- Sr3Pt2S7 [C2/m], at 1 GPa: GGA-PBEsol atomic volume 21.2 Å3/atom
- Fe2CrO4 [Imma]: r²SCAN net spin moment 0.47 Bohr magnetons per atom; vs expt.: Fe2CrO4 (spinel, Fd-3m): saturation moment per atom = 0.292 μB (10 K)
- hexagonal WReTe₄ [P-6m2], at 3 GPa: r²SCAN+rVV10 cell parameter a 3.562 Å, c-axis lattice parameter 13.34 Å, crystallographic density Dx 9.975 g/cc, average distance from each atom to its closest neighbor 2.694 Å, shortest bond length from Te to its first coordination sphere 2.665 Å, d_max from Te to its first coordination shell 2.722 Å
- rhombohedral PbZn₄S₅ [R3m]: GGA-PBEsol calculated band-gap energy 0.65 eV
- GeS, sheet: HSEsol electron affinity (EA) 3.09 eV
- ordered Zn₀.₇₅Cd₀.₂₅Br₂, two-dimensional structure: GGA-PBEsol electron affinity (EA) 3.53 eV
- hexagonal ordered Hf₀.₅Zr₀.₅ [P-6m2], +2% biaxial strain in the (0001) plane: SevenNet-l3i5 (machine-learned potential) atomic volume 23.3 Å3/atom
- monoclinic ordered TiTa₀.₅Nb₀.₅N₂ [P2/m], at 4 GPa: GGA-PBE atomic volume 10.1 Å3/atom
- shandite-type Co₃Sn₂S₂, +1% biaxial strain in the (0001) plane: GGA-PBEsol maximum spin magnetic moment on a single atom 0.351 μ_B; vs expt.: unstrained Co3Sn2S2 (rhombohedral shandite, R-3m): ordered moment = 0.33 μB (single crystal, for Co, 10 K, SQUID hysteresis loop)
- tetragonal ordered SrZr₀.₅Ti₀.₅O₃ [P4/mmm], at 12 GPa: PET-OMat-S (machine-learned potential) atomic volume 12.5 Å3/atom
- hexagonal Li₂AuAgSn₂ [P-6m2], +2% biaxial strain in the (0001) plane, other dimensions held: rSCAN calculated band-gap energy 0.00 eV
- w-InN: LDA atomic volume 15.1 Å3/atom; vs expt.: volume = 15.39 Å³/atom (diffraction)